First-principles data

According to PBEsol, Mo5Ge3 (P6_3/mcm) has an atomic volume of 15.0 Å3/atom.
At the r2SCAN+D3 level, CsNbB2O6 (Pmn2_1) shows an atomic volume of 14.6 Å3/atom. Experimentally, it has a volume of 14.58 Å³/atom (diffraction).